{"compound": "CuAu3Ag8", "space_group": "C2/m", "method": "GGA-PBEsol", "DOS near EF (about ±0.4 eV) [states/eV per atom]": 0.254, "ω_max(Γ) of the simulation cell [cm⁻¹]": 183.3}
{"compound": "BaPtInSn2", "space_group": "Imm2", "system": "+1.6% biaxial strain in the (001) plane, other dimensions held", "method": "HSE", "theoretical band gap Eg [eV]": 0.00}
{"compound": "Zn3HgS3Te", "space_group": "Pmm2", "method": "Stillinger-Weber (force field)", "frequency of the lowest Γ-point optical mode (negative values denote imaginary frequencies) [cm⁻¹]": 48.34}
{"compound": "Li2ZnSiS2Te2", "space_group": "C2", "method": "GGA-PBEsol", "formation energy from the elements [eV/atom]": -0.73}
{"compound": "AlGa2P2Sb", "space_group": "Cm", "method": "r²SCAN", "shortest center-to-vertex distance in the Sb coordination polyhedron [Å]": 2.588, "distance from antimony to the furthest atom in its first coordination sphere [Å]": 2.653}
{"compound": "Ca2HfZrSbP3", "space_group": "Pm", "system": "at 1 GPa", "method": "HSE", "DOS near EF (about ±0.2 eV) [states/eV per atom]": 0.107}
{"compound": "LuInGa", "space_group": "P-6m2", "method": "PET-MAD-S 1.6 (machine-learned potential)", "volume [Å³ per atom]": 21.3}
{"compound": "CaPdAu", "space_group": "Imma", "method": "HSE", "formation energy from the elements [eV/atom]": -0.77}
{"compound": "GaInF4", "space_group": "C2/c", "method": "PET-MAD-S 1.6 (machine-learned potential)", "frequency of the lowest Γ-point optical mode (negative values denote imaginary frequencies) [cm⁻¹]": 13.32}
{"compound": "Sc3Ru2Ni", "space_group": "Cmmm", "method": "r²SCAN", "theoretical band gap Eg [eV]": 0.00}
{"compound": "Ba2O2Te", "space_group": "C2/m", "method": "r²SCAN", "remark": "without LO-TO splitting", "ω_max(Γ) [cm⁻¹]": 871}
{"compound": "PtSi2", "space_group": "Fm-3m", "method": "GGA-PBEsol", "DOS near EF (about ±0.2 eV) [states/eV per atom]": 0.292}
{"compound": "Cs6Te2SeS", "space_group": "P3", "method": "GGA-PBEsol", "low-frequency dielectric constant": 8.0}
{"compound": "ScPtCu", "space_group": "I4mm", "method": "GGA-PBEsol", "bulk modulus [GPa]": 144}
{"compound": "Zr4Ag3In", "space_group": "P4/mmm", "method": "SevenNet-0 (machine-learned potential)", "remark": "without LO-TO splitting", "ω_max(Γ) [cm⁻¹]": 162}
{"compound": "Al5P3Sb2", "space_group": "I-4m2", "method": "GGA-PBEsol", "remark": "doubtful", "CBM effective mass [m₀]": 0.26}
{"compound": "CdZn3Se3Te", "space_group": "P3m1", "system": "-0.75% uniaxial strain along [11-20]", "method": "r²SCAN", "average Poisson strain [%]": 0.215}
{"compound": "TiNb2WN4", "space_group": "Pmm2", "method": "PET-OMAD-S (machine-learned potential)", "Voigt–Reuss–Hill shear modulus [GPa]": 170.1, "isotropic Young's modulus in the Voigt–Reuss–Hill (VRH) scheme [GPa]": 429.1, "Hill-averaged Poisson ratio": 0.262, "longitudinal sound velocity vl (polycrystalline) [km s⁻¹]": 7.323, "polycrystalline shear wave velocity [km s⁻¹]": 4.161, "Debye characteristic temperature from elastic data [K]": 639.1}
{"compound": "LiCd2GaTe4", "space_group": "I-42m", "method": "SevenNet-0 (machine-learned potential)", "bulk modulus [GPa]": 28}
{"compound": "Ga2Al2P3Sb", "space_group": "C2", "system": "at 1.5 GPa", "method": "HSE", "theoretical minimum direct band gap [eV]": 1.756}
{"compound": "Ti2AuZn", "space_group": "I4/mmm", "method": "PET-OMat-S (machine-learned potential)", "bulk modulus [GPa]": 111}
{"compound": "BaPd2", "space_group": "P6/mmm", "method": "HSE", "Debye characteristic temperature from elastic data [K]": 171.8}
{"compound": "alpha-tellurium(IV) oxide", "space_group": "P4_12_12", "system": "-2% biaxial strain in the (110) plane", "method": "GGA-PBEsol", "theoretical minimum direct band gap [eV]": 2.866, "experiment": "unstrained TeO2 (alpha-TeO2 (paratellurite), P41212): smallest direct gap = 3.79 eV (powder, diffuse reflectance spectroscopy)"}
{"compound": "Zr3SeTe5", "space_group": "P3m1", "system": "-0.8% biaxial strain in the (0001) plane", "method": "rVV10", "volume [Å³ per atom]": 30.2}